Computed values

Calculations on a freestanding sheet of NiIBr (R3m, #160) (1 layer) with rev-vdW-DF2 yield a largest spin moment on one atom of 1.274 μB.
Calculations on RuTiTaHfO8 (P-1, #2) with r2SCAN yield a largest spin moment on one atom of 0.830 μB.
Calculations on neutral antisite Cd on the Te sublattice in sphalerite-type cadmium telluride (32-atom cell) with HSE06 yield a largest spin moment on one atom of 0.161 μB.
Calculations on neutral antisite N on the B sublattice in BC2N (Pmm2, #25) (32-atom cell) with PBEsol (remark: doubtful) yield a largest spin moment on one atom of 0.678 μB.
Calculations on galaxite (manganese aluminate) with r2SCAN yield a largest spin moment on one atom of 4.440 μB. In the lab, it shows an ordered moment of 3.3 μB (spinel, for Mn, neutron diffraction).
With LDA, we obtain for N substituting for O (site 2 of 3) in HfTi3O8 (C222) (1 in 24) a largest spin moment on one atom of 0.688 μB.
Calculations on ZnCoO2 (P-4m2, #115) with HSE06 yield a largest spin moment on one atom of 2.432 μB.
Calculations on nickel orthotellurate (Ni3TeO6) (R3, #146) with PBEsol (remark: not the ground state) yield a largest spin moment on one atom of 1.558 μB. As measured, Ni3TeO6 (R3) has an ordered moment of 1.93 μB (for Ni, 1.5 K, neutron powder diffraction).
With r2SCAN, we obtain for Sr6MgCdIr2O12 (R32) a largest spin moment on one atom of 0.432 μB.
With PBE, we obtain for VTiO4 (Cmcm, #63) (remark: doubtful) a largest spin moment on one atom of 0.385 μB.
Calculations on VZrSe4 (Pc, #7) with HSE06 yield a largest spin moment on one atom of 1.613 μB.
With HSE06, we obtain for hexagonal iron selenide a largest spin moment on one atom of 3.528 μB.
Calculations on a freestanding sheet of nickel bromide (NiBr2) (R-3m, #166) (2 layers) with rVV10 yield a largest spin moment on one atom of 1.410 μB.
With PBE, we obtain for a neutral vacant O site (site 2 of 3) in zinc metavanadate (ZnV2O6) (C2, #5) (36-atom cell) (remark: doubtful) a largest spin moment on one atom of 0.606 μB.
With HSE06, we obtain for Rb2NiO2 (I4/mmm) a largest spin moment on one atom of 1.413 μB.
With PBEsol, we obtain for a neutral vacant Ga site (site 2 of 3) in AlGa3N4 (Cm, #8) (32-atom cell) a largest spin moment on one atom of 0.514 μB.